Calculated properties

1. sodium lanthanum sulfide (NaLaS₂) in R3̄m, No. 166: GGA-PBEsol E_f -1.86 eV/atom
2. Fe₂CoNi in P4/mmm, No. 123: GGA-PBEsol DOS within ~0.2 eV of EF 1.178 states/eV per atom, average Fermi velocity 2.336 10⁵ m/s, spin polarisation of the electronic states near the Fermi level -75.97 %, largest atomic spin magnetic moment 2.661 Bohr magnetons
3. As in Pm-3m: GGA-PBE DOS within ~0.2 eV of EF 0.441 states/eV per atom, Hill-averaged shear modulus GH 38.65 GPa, polycrystalline Young's modulus (Hill) 99.59 GPa, elastic modulus C11 168.9 GPa, elastic modulus C12 33.12 GPa, elastic modulus C44 26.02 GPa; vs measured: As (R-3m): Young's modulus 75.8 GPa
4. FeCoNi₂ in Cm, No. 8, +2% biaxial strain in the (001) plane: LDA first-shell Fe bond distance (max.) 2.510 Å, strain along the (001) plane normal -1.940 %
5. In₂CS in R3m, No. 160: LDA lowest optical-branch frequency at the BZ center (negative for an imaginary mode) 66.77 cm⁻¹
6. KAg₃Li₄S₄ in P4̄3m, No. 215: MACE-MPA-0 (machine-learned potential) (remark: without LO-TO splitting) highest optical phonon frequency at Γ 315 cm⁻¹
7. TaMoGeSi3 in Amm2: GGA-PBE cell volume per atom 14.6 Å^3/atom
8. MgCu2-type LuAl₂: r²SCAN (remark: doubtful) DOS within ~0.2 eV of EF 0.575 states/eV per atom
9. Ga₅AlP₆ in P3m1, No. 156, -0.5% uniaxial strain along [1-100]: GLLB-SC computed direct gap Eg,dir 2.304 eV
10. AgAlO2 in R3m, at 4.5 GPa: GGA-PBE cell volume per atom 10.8 Å^3/atom; vs measured: AgAlO2 (P63/mmc) at ambient pressure: volume 11.09 Å³/atom (diffraction)
11. Mo3Fe3Ga2C2 in P-4m2: MACE-MPA-0 (machine-learned potential) lowest optical-branch frequency at the BZ center (negative for an imaginary mode) 74.84 cm⁻¹
12. GeSi₂O₆ in C222, No. 21, -0.5% uniaxial strain along [100]: GGA-PBE electron effective mass m* 0.54 m_e
13. ThRh₂ in P6₃/mmc, No. 194, at 4.5 GPa: r²SCAN cell volume per atom 18.4 Å^3/atom; vs measured: ThRh2 (P63/mmc) at ambient pressure: volume 18.09 Å³/atom (diffraction)
14. PbCdSe2 in P3m1: B3PW91 computed bandgap 1.83 eV
15. Sb2SSeTe in R3m, +1.5% biaxial strain in the (0001) plane: B3LYP (remark: doubtful: the step to a band edge, which was taken from another method's bands, may not hold here) computed bandgap 0.94 eV
16. BaPbHf₂O₆ in P4/mmm, No. 123: MACE-MPA-0 (machine-learned potential) (remark: without LO-TO splitting) highest optical phonon frequency at Γ 737 cm⁻¹
17. Ag₂Cu₂Al in Immm, No. 71, -2.4% biaxial strain in the (100) plane: r²SCAN computed bandgap 0.00 eV
18. GST124 (GeSb₂Te₄) in R3m, No. 160: rev-vdW-DF2 a 4.282 Å, length of lattice vector c 41.23 Å, ρ_calc 6.289 g cm⁻³, nearest-neighbor distance averaged over all atoms 2.993 Å, smallest separation between any germanium atom and another atom 2.853 Å; vs measured: GeSb2Te4 (stable, layered, R-3m): density 6.467 g/cm³ (calculated from lattice parameters)
19. Li2HOI in Pnma, +3.6% shear strain between [100] and [010]: LAK computed bandgap 4.80 eV
20. Pd₃Au in Pm3̄m, No. 221, on the lattice of Cu3Au: PET-OMat-S (machine-learned potential) (remark: without LO-TO splitting) highest optical phonon frequency at Γ 287 cm⁻¹
21. BiSbSeTe₂ in Cm, No. 8, +2% biaxial strain in the (001) plane: r²SCAN0 computed direct gap Eg,dir 1.201 eV
22. Sn5Ge3O8 in P4mm, P4mm order with 33% unlike pairs: HSE06@PBE computed direct gap Eg,dir 1.531 eV
23. Y2GaN3 in I4/mmm: GGA-PBEsol cell volume per atom 13.1 Å^3/atom
24. TaTeSe, sheet, +2.4% uniaxial strain in its plane, at right angles to a shortest lattice vector: r²SCAN DOS within ~0.2 eV of EF 0.856 states/eV per atom, strain energy Es 5.095 meV per atom, uniaxial stress (tension positive) 1.972 N/m